Calculated properties

[PBE0] calomel (HgCl): calculated minimum direct band gap = 5.00 eV
[PBE+D3] dimorphite (As4S3): single-crystal elastic constant C33 = 18.4 GPa, single-crystal elastic constant C44 = 9.8 GPa, single-crystal elastic constant C66 = 8.7 GPa
[r2SCAN+rVV10] B2 TlCl: highest Γ-point phonon frequency including LO-TO splitting = 169 cm^-1, νLO(Γ) = 169 cm^-1 [experiment: zone-centre LO phonon = 158 cm⁻¹ (infrared reflectivity oscillator fit)]
[HSE06 hybrid DFT] AlAs, on the r2SCAN structure: calculated minimum direct band gap = 2.87 eV [experiment: smallest direct gap = 3.0 eV (300 K)]
[vdW-DF-cx] NaSmP2S6 (space group No. 14): ΔEf = -1.0 eV atom⁻¹
[PBE0] olivine Cd2GeO4, on the r2SCAN structure: calculated band gap Eg = 3.5 eV [experiment: band gap = 3.15 eV (powder, photoelectrolysis spectra)]
[HSE06 hybrid DFT] GdCd4O(BO3)3 (space group No. 8): calculated minimum direct band gap = 3.76 eV
[mBJ] KSi2P3 (space group No. 15), on the r2SCAN structure: calculated minimum direct band gap = 1.61 eV
[HSE06 hybrid DFT] hexagonal Mn3Ge (space group No. 194): ΔEf = -0.1 eV atom⁻¹
[vdW-DF2] hexagonal GeO2: ΔEf = -1.6 eV atom⁻¹ [experiment: formation enthalpy = -551 kJ/mol, or -1.904 eV/atom (hexagonal, 298 K)]
[r2SCAN+rVV10] Heusler Ru2MnGa (space group Fm-3m): mean atomic volume = 13 A^3/atom
[HSE06 hybrid DFT] HoAu3 (space group Pmmn): mean atomic volume = 20 A^3/atom [experiment: volume = 19.13 Å³/atom (diffraction)]